Formula & Space group & expt. & Method & Enthalpy of formation [eV/atom] \\
\hline
rock-salt EuS & Fm-3m & formation enthalpy = -106.7 kcal/mol, or -2.313 eV/atom (298 K) & LAK & -2.4 \\
defect chalcopyrite cadmium thiogallate & - & - & r2SCAN-L & -0.8 \\
tetragonal HfAu & P4/nmm, No. 129 & - & r2SCAN+rVV10 & -0.6 \\
YRh2 & Fd-3m & formation enthalpy = -0.6778 eV/atom (powder, direct synthesis calorimetry at 1473 K) & B3LYP & -1.0 \\
rhombohedral silver tantalate & R3c, No. 161 & - & vdW-DF-cx & -2.1 \\
AgGaTe2 & I-42d & formation enthalpy = -140.2 kJ/mol & B3LYP & -0.4 \\
tetragonal EuIrGe$_3$ & I4mm, No. 107 & - & r2SCAN+D4 & -0.6 \\
B1 rubidium iodide & - & formation enthalpy = -334 kJ/mol (cubic, 298 K) & revTPSS & -1.6 \\
LiMgVO4 & Cmcm & - & LDA & -2.8 \\
YCu2 & Imma & - & vdW-DF2 & -0.4 \\
CsGeI3 & R3m & - & rVV10 & -0.9 \\
NdB6 & Pm-3m & formation enthalpy = -327 kJ/mol (at 298 K) & vdW-DF2 & -0.5 \\
chalcopyrite AgInSe2 & I-42d & formation enthalpy = -241.8 kJ/mol & vdW-DF-cx & -0.3 \\
hexagonal Sc$_2$Al & P6$_3$/mmc, No. 194 & - & BLYP & -0.4 \\
cubic praseodymium dihydride & Fm$\bar{3}$m, No. 225 & formation enthalpy = -47.4 kcal/mol (298 K) & HSE06+D3 & -0.8 \\
CrSb2 & Pnnm & - & PBE0 & -0.1 \\
monoclinic Ba$_6$BiB$_3$S$_{12}$ & P2$_1$/c, No. 14 & - & HSE06, corrected for spin-orbit coupling & -1.5 \\
chalcopyrite zinc tin arsenide & I$\bar{4}$2d, No. 122 & formation enthalpy = -0.152 eV/atom & r2SCAN+rVV10, corrected for spin-orbit coupling & -0.2 \\
monoclinic BaSnS$_2$ & P2$_1$/c, No. 14 & - & r2SCAN, corrected for spin-orbit coupling & -1.5 \\
monoclinic BaTe$_4$O$_9$ & C2/c, No. 15 & - & B3LYP & -1.4 \\
monoclinic KEuSiS$_4$ & P2$_1$, No. 4 & - & BEEF-vdW & -1.3 \\
TiAu2 & I4/mmm & - & BLYP & -0.4 \\
orthorhombic mercuric chloride & Pnma, No. 62 & formation enthalpy = -53.4 kcal/mol (291 K) & vdW-DF-cx & -0.7 \\
orthorhombic CsBi$_3$Se$_5$ & Pnma, No. 62 & - & r2SCAN0 & -0.7 \\
monoclinic antimony pentoxide & C2/c, No. 15 & formation enthalpy = -971.9 kJ/mol (298 K, Barin thermochemical tables) & vdW-DF2 & -1.3 \\
L12 scandium trialuminide & - & formation enthalpy = -174 kJ/mol, or -0.451 eV/atom (L12 ordered cubic, 300 K) & revTPSS & -0.5 \\
mullite-type BiMn$_2$O$_5$ & - & - & r2SCAN+rVV10, corrected for spin-orbit coupling & -1.9 \\
tetragonal cadmium diphosphide & - & - & r2SCAN+rVV10 & -0.2 \\
monoclinic Na$_2$Zn$_3$(SeO$_3$)$_4$ & C2/c, No. 15 & - & r2SCAN0 & -1.3 \\
Mn3Sn & P63/mmc & - & r2SCAN+D3 & -0.1 \\
orthorhombic SrMgSnSe$_4$ & Fdd2, No. 43 & - & vdW-DF3-opt2 & -1.1 \\
orthorhombic LuNi & Pnma, No. 62 & formation enthalpy = -94.59 kJ/mol (powder, high-temperature direct synthesis calorimetry) & optB88-vdW & -0.6 \\